DFT results

compound; space group; case; theory; remark; result; measured
In8As7Sb; P-4m2, no. 115; -; r²SCAN; -; "polycrystalline shear modulus in the Voigt-Reuss-Hill approximation 26.94 GPa; modulus of elasticity (Hill average) 69.41 GPa; elastic tensor component C11 95.82 GPa; elastic tensor component C12 25.64 GPa; elastic tensor component C13 42.72 GPa; elastic tensor component C33 77.71 GPa"; -
NiPd3PtFe5; P4mm, no. 99; -; SevenNet-l3i5 (machine-learned potential); -; "elastic tensor component C44 62.00 GPa; polycrystalline Poisson's ratio ν (Hill average) 0.335; longitudinal sound velocity v_l (polycrystalline) 4.346 km/s; speed of sound (shear waves, polycrystal) 2.166 km/s; Debye temperature (elastic) 303.2 K"; -
Be2Cd2Se3Te; C2; -; r²SCAN; -; bulk modulus B_0 60 GPa; -
PbGeAs2; I-42d, no. 122; -; HSE06; -; "onset of the high-absorption region (α ≥ 10/μm) 1.218 eV; reflectance at 589 nm 57.07 %; refractive index at a wavelength of 589 nm 4.350; extinction coefficient κ (λ = 589 nm) 3.451; refractive index at a wavelength of 193 nm 0.979; extinction coefficient κ (λ = 193 nm) 2.311"; -
GeSiO4; P-421m, no. 113; biaxial ε_∥ = +0.8%, (001) plane; PET-OMAD-S (machine-learned potential); -; "E(ε) − E(0) 1.411 meV/atom; average in-plane stress (σ_xx + σ_yy)/2 (tensile > 0) 3.198 GPa"; -
hcp copper; P63/mmc, no. 194; biaxial ε_∥ = +1.5%, (0001) plane; MACE-MPA-0 (machine-learned potential); without LO-TO splitting; highest-frequency Γ mode without LO–TO splitting 236 cm^-1; -
bismuth dioxide; C2/c, no. 15; biaxial ε_∥ = +3%, (100) plane; MACE-MPA-0 (machine-learned potential); -; mean atomic volume 16.7 Å³ per atom; unstrained BiO2 (C2/c): volume 13.98 Å³/atom (diffraction)
palladium monotelluride; Fm-3m, no. 225; biaxial ε_∥ = +0.5%, (001) plane; r2SCAN+rVV10; -; "density of states N(E) averaged over approximately E_F ± 0.2 eV 0.573 states/eV per atom; Fermi-surface average of v_F 9.994 10⁵ m/s; E(ε) − E(0) 0.766 meV/atom; average in-plane stress (σ_xx + σ_yy)/2 (tensile > 0) 1.192 GPa"; -